Calculated properties

Task: estimate the DFT (r2SCAN) result for cubic molybdenum (Mo) in Fm-3m.
Answer: density ρ 10.02 g cm⁻³, ⟨dNN⟩ 2.823 Å, lattice parameter along the a axis 3.992 Å and minimum Mo–neighbor distance d_min 2.823 Å
In the lab, Mo (bcc, Im-3m) shows a density of 10300 kg/m³.

Q: What does PET-OMat-S (machine-learned potential) give for GaAl2Bi3 in P3m1?
A: The K0 is 37 GPa.

Q: What does hybrid DFT (HSE06) give for triclinic CaZrSiGeO₇ in P1?
A: The atomic volume is 13 Å^3/atom.

Q: What does hybrid DFT (HSE06) give for trigonal indium(I) selenide (In₂Se) in P-3m1?
A: The computed electronic band gap is 0.0 eV.

Task: estimate the DFT (PBEsol) result for tetragonal InRuNi₂C in P4/mmm.
Answer: frequency of the lowest Γ-point optical mode (negative values denote imaginary frequencies) 116.7 1/cm

Task: estimate the DFT (PBEsol) result for orthorhombic Fe₂CoNiB₄ in Amm2 (+1% biaxial strain in the (010) plane, other dimensions held).
Answer: ⟨dNN⟩ 1.971 Å, distance from boron to the closest atom in its first coordination shell 1.838 Å and maximum first-shell bond length around boron 2.156 Å

Task: estimate the HISS result for monoclinic MnCoPd₂Ni₂ in P2/m (remark: doubtful: the cell isn't fully relaxed).
Answer: computed electronic band gap 0.0 eV

Task: estimate the HSEsol result for trigonal LiScSe₂ in P3m1.
Answer: computed lowest direct band-gap energy E_dir 3.069 eV and directionally averaged hole effective mass (harmonic mean) 0.379 m_e

Q: What does optB88-vdW give for GdFeO3-type lanthanum titanium trioxide (+6.75% shear strain between [010] and [001])?
A: The electronic density of states near the Fermi level (within about 0.4 eV) is 0.478 states/eV per atom.

Q: What does rMS-RPBEl give for alpha-ThSi2-type lanthanum disilicide?
A: The computed electronic band gap is 0.0 eV.
Measurements on it find a band gap of 0 eV (tetragonal, a metal, no gap).

Q: What does rSCAN give for trigonal CdZn₂S₃ in P3m1?
A: The computed electronic band gap is 2.0 eV.

Q: What does rVV10 give for cubic Ag₇In in Fm-3m (remark: doubtful: it includes the strain energy of another functional's geometry)?
A: The heat of formation is 0.0 eV/atom.

Task: estimate the hybrid DFT (HSE06) result for L1₂-ordered Pt₃Ag (remark: doubtful).
Answer: electronic density of states near the Fermi level (within about 0.2 eV) 0.545 states/eV per atom

Q: What does DFT (LDA) give for tetragonal NiVGe in I4/mmm?
A: The atomic volume is 13 Å^3/atom.

Task: estimate the PET-OMat-S (machine-learned potential) result for Ga2PAs in P-3m1.
Answer: heat of formation 0.0 eV/atom

Task: estimate the DFT (PBEsol) result for orthorhombic Sr₂Cu₃O₅ in Cmmm (+0.8% uniaxial strain along [100]).
Answer: electronic density of states near the Fermi level (within about 0.2 eV) 0.318 states/eV per atom, total energy per atom referenced to zero strain 0.457 meV/atom and uniaxial stress (tension positive) 1.495 GPa

Q: What does hybrid DFT (HSE06) give for K2TaNbO6 in Cm (+1% uniaxial strain along [001])?
A: The electron effective mass is 0.60 m_e.

Task: estimate the hybrid DFT (HSE06) result for orthorhombic LiCuN in Pmn2₁.
Answer: computed electronic band gap 0.0 eV

Q: What does SevenNet-l3i5+D3(BJ) (machine-learned potential) give for C16H11ClO in P1?
A: The atomic volume is 10 Å^3/atom.
Measurements on it find a volume of 10.22 Å³/atom (100 K, diffraction).

Q: What does AM05 give for Ni3In in P63/mmc?
A: The electronic density of states near the Fermi level (within about 0.2 eV) is 1.117 states/eV per atom, the spin polarization near the Fermi level is -40.61 % and the max. atomic spin moment ms is 0.186 μ_B.

Task: estimate the CHGNet 0.3.0 (machine-learned potential) result for monoclinic Fe₂Cr₃O₁₂ in P2₁/c (remark: not the ground state).
Answer: frequency of the lowest Γ-point optical mode (negative values denote imaginary frequencies) 41.05 1/cm

Q: What does rev-vdW-DF2 give for rhombohedral Hf₂MoS₆ in R-3 (at 2 GPa)?
A: The spin polarization near the Fermi level is 28.62 % and the max. atomic spin moment ms is 0.916 μ_B.

Q: What does DFT (PBEsol) give for YLuCu4O8 in I-4?
A: The net magnetic moment μ is 0.1 μB/atom.

Task: estimate the DFT (LDA) result for hexagonal Zr₄LiC₂Bi in P-6m2.
Answer: heat of formation -0.6 eV/atom

Task: estimate the DFT (r2SCAN) result for rhombohedral Ga₅Al₂As₅Sb₂ in R3m (+4.5% uniaxial strain along [0001]).
Answer: total energy per atom referenced to zero strain 18.51 meV/atom and uniaxial stress (tension positive) 5.356 GPa

Q: What does DFT (r2SCAN) give for tetragonal EuFCl in P4/nmm (+2% uniaxial strain along [001])?
A: The net magnetic moment μ is 2.3 μB/atom.

Task: estimate the hybrid DFT (HSE06) result for tetragonal Ca₂Ti₂As₂OCl₂ in I4/mmm (-1.5% biaxial strain in the (001) plane).
Answer: net magnetic moment μ 0.2 μB/atom

Task: estimate the DFT (PBEsol) result for orthorhombic WSiO₄ in Pmm2 (Pmm2 order with 40% unlike pairs).
Answer: heat of formation -2.2 eV/atom

Q: What does TM give for monoclinic PtCoSn in C2/m (on the lattice of PtCoGa)?
A: The net magnetic moment μ is 0.3 μB/atom.

Task: estimate the rigid-ion Morse (force field) result for monoclinic Ba₂SrTi₃O₉ in Cm (remark: doubtful).
Answer: K0 164 GPa

Task: estimate the optB86b-vdW result for tetragonal AlRuNi₂C in P4/mmm.
Answer: electronic density of states near the Fermi level (within about 0.2 eV) 0.499 states/eV per atom

Q: What does r2SCAN+D3(BJ) give for trigonal Ag₂CeN₂ in P-3m1?
A: The atomic volume is 15 Å^3/atom.